Calculated properties

Crystal, Symmetry, Case, Theory, Work function φ [eV], experiment
(111)-oriented L12 GaFe3 surface, "Pm-3m, no. 221", d_slab = 6.3 Å, DFT (PBE), 4.75, -
CoPtSi2 (cobalt platinum silicide), "P21, no. 4", "(001) facet, d_slab = 9.4 Å", DFT (PBEsol), 5.08, -
FeAl (iron monoaluminide), -, "(110)-oriented film, t ≈ 8 Å, outermost Al atoms replaced with Sn", DFT (PBEsol), 4.28, -
Ti-Cu compound TiCu2, -, "(001)-oriented film, ~9 Å thick, indexed on the ordered crystal's axes, outermost Cu replaced by Ru", DFT (PBEsol), 4.58, -
NbSe2 (niobium diselenide), "P63/mmc, no. 194", "2D slab, 5L", DFT (PBEsol), 5.63, NbSe2 (P63/mmc): work function 5.9 eV
Hg-In compound Hg2In, "I4/mmm, no. 139", "(100) facet, d_slab = 5.5 Å", DFT (PBEsol), 3.93, -
Pt-Cd-Pb compound PtCdPb, "P4/nmm, no. 129", "(100) facet, d_slab = 14.2 Å", PW91, 4.08, -
SrSbSe2F, "P4/nmm, no. 129", "2D slab, 2L", PBE+D3(BJ), 4.80, -